Simulation summary

rock-salt InN | HSE | calculated direct band gap 1.942 eV | VRH shear modulus G 112.5 GPa | Hill Young's modulus E_H 282.4 GPa | elastic modulus C11 301.6 GPa | elastic modulus C12 138.4 GPa | elastic modulus C44 139.4 GPa; vs lab value: InN (P63mc): band gap = 0.7 eV (photoluminescence)
triclinic C5H4N2O3S2 in P-1, no. 2, at 1 GPa | HSE06+D3 | calculated direct band gap 3.352 eV
LiAg2PCl6 in R3, -3% biaxial strain in the (0001) plane, other dimensions held | r2SCAN+D3(BJ) | calculated direct band gap 3.299 eV
monoclinic Ge3Si in C2/m, no. 12 | HSE06@PBE | calculated direct band gap 1.066 eV
rhombohedral Zn3V2O8 in R-3m, no. 166 | HSE | calculated direct band gap 4.643 eV; vs lab value: Zn3V2O8 (Cmce): band gap = 2.96 eV (powder, UV-vis absorption edge with integrating sphere)
rhombohedral Ag3GeF7 in R3m, no. 160, +3% strain applied along the [11-20] axis | RS-DDH | calculated direct band gap 3.554 eV
tetragonal CdInGaGeN4 in I-4, no. 82 | LAK | calculated direct band gap 1.325 eV
rhombohedral AgBr3 in R-3m, no. 166 | HSE | calculated direct band gap 1.560 eV
Ga7AlTeSe7 in P3m1, at 4 GPa | TASK | calculated direct band gap 1.901 eV
Ba2LaNbO6 in Fm-3m | r2SCAN+SOC | calculated direct band gap 3.573 eV
triclinic C16H11N3 in P-1, no. 2 | optB88-vdW | calculated direct band gap 1.890 eV
trigonal AlBN2 in P3m1, no. 156 | evGW0@r2SCAN | calculated direct band gap 7.135 eV
rhombohedral Pb3Ge2O7 in R-3c, no. 167, cell parameters taken from Pb3Si2O7 | r²SCAN | calculated direct band gap 2.183 eV
KRbCu2C4 in P4/mmm | HSE | calculated direct band gap 3.227 eV | median energy of optical transitions 5.871 eV
monoclinic C4H7I2NTe2 in Cc, no. 9 | DD-r2SCANH+SOC | calculated direct band gap 2.967 eV
rhombohedral N in R-3c, no. 167, +3.6% shear deformation between [1-100] and [11-20] | evGW0@r2SCAN | calculated direct band gap 14.27 eV; vs lab value: N2 (Pa-3): optical gap = 8.5 eV (film, 6 K, VUV absorption)
chalcopyrite CuAlSe2, +1% strain along the [001] axis, no transverse cell relaxation | r2SCAN0 | calculated direct band gap 3.217 eV; vs lab value: unstrained CuAlSe2 (chalcopyrite, I-42d): band gap = 2.7 eV (direct)
Ti2Sn3S5Se5 in Cm | PBE0 | calculated direct band gap 1.891 eV
trigonal MgZn5Se4Te2 in P31m, no. 157 | mTASK | calculated direct band gap 3.068 eV
BeCN2 in I-42d | HSE | calculated direct band gap 5.919 eV | direction-averaged hole mass m_h (harmonic mean) 1.682 m₀
monoclinic AgZnGaSe3 in Cm, no. 8 | r²SCAN | calculated direct band gap 0.586 eV
orthorhombic Hf2N2BrI in Pmm2, no. 25 | B1WC | calculated direct band gap 2.747 eV
trigonal SiSe2 in P-3m1, no. 164, -3% strain applied along the [11-20] axis | SCAN0 | calculated direct band gap 2.840 eV
rhombohedral In2Al3AsP4 in R3m, no. 160, -1.6% (0001) biaxial strain | HSE | calculated direct band gap 1.856 eV | direction-averaged hole mass m_h (harmonic mean) 0.288 m₀ | strain energy E_s 6.323 meV atom⁻¹ | average in-plane stress (tensile positive) -2.814 GPa